crystal, space group, case, method, remark, result, measured
CaRh2O6, "P-31m, No. 162", -, DFT (PBEsol), -, isotropic aggregate VS 2.880 km s⁻¹; Debye temperature (elastic) 415.2 K, -
TiVC, "Cm, No. 8", -, DFT (PBEsol), -, bulk modulus B 222 GPa, -
K5H4Cl, "Immm, No. 71", -, SOGGA, -, CBM effective mass 0.61 m_e, -
LaInF6, "Fm-3m, No. 225", "+2% biaxial strain in the (001) plane, other dimensions held", HSE06 hybrid DFT, -, calculated energy band gap 8.00 eV, -
V2Ru, "P-3m1, No. 164", -, r2SCAN meta-GGA, -, calculated energy band gap 0.00 eV, -
MoC, "Cmcm, No. 63", at 8 GPa, DFT (PBEsol), -, lowest ω_opt(Γ) (< 0 if imaginary) 137.5 cm⁻¹, -
SrNbNO2, Ima2, -, DFT (PBEsol), without LO-TO splitting, maximum zone-center phonon frequency (no LO-TO splitting) 947 cm⁻¹, -
Pb3SnSTe3, "R3m, No. 160", -, optB86b-vdW, -, CBM effective mass 0.13 m_e, -
MgSiP2O8, "C2/m, No. 12", -, PET-OMAD-S (machine-learned potential), -, cell volume per atom 10.1 Å³ per atom, -
Ta2TiW5, "Pmm2, No. 25", -, r²SCAN+SOC, -, E_f 0.08 eV per atom, -
SrOBr, "C2/m, No. 12", at 3 GPa, HSE06+D3, -, calculated energy band gap 4.72 eV, -
WSe3, Pm-3m, +1.6% biaxial strain in the (001) plane, SOGGA11, "doubtful: the k-mesh, or the interpolation on it, may be too coarse; without LO-TO splitting", maximum zone-center phonon frequency (no LO-TO splitting) 224 cm⁻¹, -
Cu2GaBS4, "I-42m, No. 121", -, DFT-LDA, -, E_f -0.57 eV per atom, -
Au, Fm-3m, +1.5% biaxial strain in the (111) plane, r2SCAN meta-GGA, "doubtful: the k-mesh, or the interpolation on it, may be too coarse", energy difference ΔE with respect to the unstrained lattice 0.701 meV atom⁻¹; average of the two in-plane principal stresses (tension taken as positive) 1.110 GPa, -
Mg2Cu3Sb, "R-3m, No. 166", -, DFT (PBEsol), -, C33 115.8 GPa; C44 37.67 GPa; ν_VRH 0.318; longitudinal wave speed cL in a polycrystal 4.687 km s⁻¹; isotropic aggregate VS 2.420 km s⁻¹; Debye temperature (elastic) 319.2 K, -
Mg2AlNO2, "Cmc21, No. 36", -, SevenNet-l3i5 (machine-learned potential), -, bulk modulus B 128 GPa, -
TaWMo4, Cmmm, -, PET-OMat-S (machine-learned potential), -, isotropic shear modulus μ (Hill approximation) 111.5 GPa; Young's modulus E in the Hill approximation 291.2 GPa; ν_VRH 0.306; longitudinal wave speed cL in a polycrystal 5.584 km s⁻¹; isotropic aggregate VS 2.952 km s⁻¹; Debye temperature (elastic) 388.3 K, -
Au2Br3Cl, "Pm, No. 6", at 8 GPa, r²SCAN+D3(BJ), without LO-TO splitting, maximum zone-center phonon frequency (no LO-TO splitting) 259 cm⁻¹, -
ScPtSn, "P63mc, No. 186", -, DFT (PBEsol), without LO-TO splitting, maximum zone-center phonon frequency (no LO-TO splitting) 234 cm⁻¹, -
TaPt, "Pmma, No. 51", "+2% uniaxial strain along [001], other dimensions held", r2SCAN meta-GGA, -, "electronic DOS in a window of about ±0.2 eV centered on the Fermi energy 0.805 states/eV per atom; mean Fermi speed 3.897 10⁵ m/s; energy difference ΔE with respect to the unstrained lattice 8.570 meV atom⁻¹; σ (uniaxial, tension positive) 8.129 GPa", -
BaSrCdAs2, "Cmc21, No. 36", -, r2SCAN meta-GGA, -, theoretical density 5.280 g/cm³; average nearest-neighbor distance 2.930 Å; lattice parameter a 4.547 Å; b 17.65 Å; length of lattice vector c 7.635 Å; mean Cd-site bond distance (CN = 4) 2.795 Å, -
Ga3AlBAs5, Imm2, -, GFN1-xTB (tight binding), -, cell volume per atom 21.1 Å³ per atom, -
Cs2PoBrCl5, "I4mm, No. 107", -, DFT (PBEsol), -, harmonic average of the effective mass of holes over crystal directions 2.186 m_e; isotropic shear modulus μ (Hill approximation) 5.88 GPa; Young's modulus E in the Hill approximation 14.86 GPa; maximum zone-centre vibrational frequency of the computational cell 272.5 cm⁻¹; alloy formation enthalpy from the Fm-3m parent compounds Cs2PoBr6 and Cs2PoCl6 2.225 meV atom⁻¹; ν_VRH 0.264, -
TaNi6Sn, P4/mmm, +2% biaxial strain in the (110) plane, DFT-LDA, -, electronic DOS in a window of about ±0.2 eV centered on the Fermi energy 0.604 states/eV per atom, -
Cu3Au-type Pt3In, -, +3.6% uniaxial strain along [001], r2SCAN meta-GGA, without LO-TO splitting, maximum zone-center phonon frequency (no LO-TO splitting) 180 cm⁻¹, -
Sn3Si6C, "Imm2, No. 44", at 4 GPa, DFT (PBEsol), -, cell volume per atom 20.6 Å³ per atom, -
ZrNiCuSi2, "I-4m2, No. 119", -2.4% uniaxial strain along [100], HISS, -, calculated energy band gap 0.00 eV, -
Pd2B, "Pnnm, No. 58", -, BLYP, -, cell volume per atom 13.7 Å³ per atom, volume = 12.47 Å³/atom (diffraction)
ZrMn2O6, "P-31m, No. 162", at 7.5 GPa, MACE-MPA-0 (machine-learned potential), not the ground state, lowest ω_opt(Γ) (< 0 if imaginary) 165.2 cm⁻¹, -
ScAgSe2, R3m, -, MS-B86bl, -, cell volume per atom 24.2 Å³ per atom, -
SrRhAl4Si2, "P4/mmm, No. 123", -, SG4, -, E_f -0.54 eV per atom, -
Cs2SnBrCl3I2, Fmm2, -, HSE06 hybrid DFT, -, calculated energy band gap 2.12 eV, -